Simulation summary

compound	symmetry	system	method	remark	result	expt.
rhombohedral PbSnSeTe	R3m	-	PBEsol	-	elastic constant C44 48.58 GPa; Poisson's ratio (Hill) 0.250; longitudinal sound speed in the polycrystalline material 3.470 km/s; aggregate shear-wave velocity VS 2.004 km/s; Debye characteristic temperature from elastic data 213.9 K	PbSnSeTe (alloy, Fm-3m): Debye temperature = 180 K (from elastic constants, from measured sound speeds)
orthorhombic SrCaMgAsP	Cmc21	-	DD-RSH-CAM	-	theoretical minimum direct energy gap 2.087 eV	-
AgCu2Ga	P4/mmm	-	LDA	-	average volume per atom 13 Å3/atom	-
trigonal Zr2TaVN4	P3m1	-	HISS	-	theoretical band-gap energy 0.0 eV	-
VSn3S5Se3	Pm	-	rVV10	-	enthalpy of formation -0.5 eV per atom	-
tetragonal Sr3PbSe4	P4/mmm	biaxially strained by -0.5% in the (001) plane	r2SCAN+rVV10	-	average volume per atom 30 Å3/atom	-
MgCa3O4	P-43m	-	PBEsol	-	average volume per atom 16 Å3/atom	-
tetragonal Zr2AgIn	P4/mmm	-	HSE06	-	electronic DOS in a window of about ±0.2 eV centered on the Fermi energy 0.730 states/eV per atom; mean carrier speed at the Fermi energy 3.682 10⁵ m/s; G_Hill 38.08 GPa; modulus of elasticity (Hill average) 101.9 GPa; elastic constant C11 128.9 GPa; elastic constant C12 90.19 GPa	-
Ga2AlInAs3Sb	Cm	-	PET-OMat-S (machine-learned potential)	-	average volume per atom 27 Å3/atom	-
trigonal Ir4SO3Cl4	P3m1	-	rVV10	-	B0 52 GPa	-
orthorhombic Al2ZrO5	Cmcm	-	r²SCAN	-	average volume per atom 11 Å3/atom	-
B3 zinc oxide	-	under uniaxial strain of -1.2% in the [001] direction	GW (G0W0@r2SCAN)	-	theoretical band-gap energy 2.3 eV	unstrained ZnO (zinc blende, F-43m): band gap = 3.27 eV
tetragonal Cd3Hg2SeTe4	I-4m2	-	r2SCAN+rVV10	-	enthalpy of formation -0.4 eV per atom	-
tetragonal BaYF5	P4/mmm	under biaxial strain of -2.25% in the (001) plane, other dimensions fixed	HSE06	-	theoretical band-gap energy 8.8 eV	-
trigonal BaSrAg2Ga2	P-3m1	-	PBEsol	-	ρλ product along [001] 20.63 10⁻¹⁶ Ω m²; Poisson's ratio (Hill) 0.361; longitudinal sound speed in the polycrystalline material 3.112 km/s; aggregate shear-wave velocity VS 1.450 km/s; Debye characteristic temperature from elastic data 163.4 K	-
monoclinic Ag2Al2SSe3	C2	-	PBEsol	-	enthalpy of formation -0.6 eV per atom	-
tetragonal CaAl3Zn	I4mm	using the CaMg3Zn cell parameters	AM05	-	theoretical band-gap energy 0.0 eV	-
hexagonal BaSr3O4	P63/mmc	-	r²SCAN	doubtful: two programs disagree under PBEsol	theoretical band-gap energy 2.8 eV	-
orthorhombic Au3Zn2	Immm	using the Au3Cu2 cell parameters	r²SCAN	-	lowest Γ-point phonon frequency excluding acoustic modes (imaginary reported as negative) 58.40 1/cm	-
tetragonal Pt2CoAl3	P4/mmm	under uniaxial strain of +0.75% in the [110] direction	PET-OMAD-S (machine-learned potential)	without LO-TO splitting	ω_max(Γ) 345 1/cm	-
tetragonal CsAgCaTe2	I-4m2	-	HSE06	-	theoretical minimum direct energy gap 2.581 eV	-
monoclinic Pb9Te2Se	C2/m	-	HSE06	-	enthalpy of formation -0.1 eV per atom	-
tetragonal SrRh2B2N	I4/mmm	-	LDA	-	theoretical band-gap energy 0.0 eV	-
trigonal silicon carbide	P3m1	under uniaxial strain of +1.5% in the [11-20] direction	HSE06+BSE	-	index of refraction n at a wavelength of 589 nm accounting for electron-hole attraction 2.715	unstrained SiC (phase not stated): refractive index = 2.64 (at 632 nm)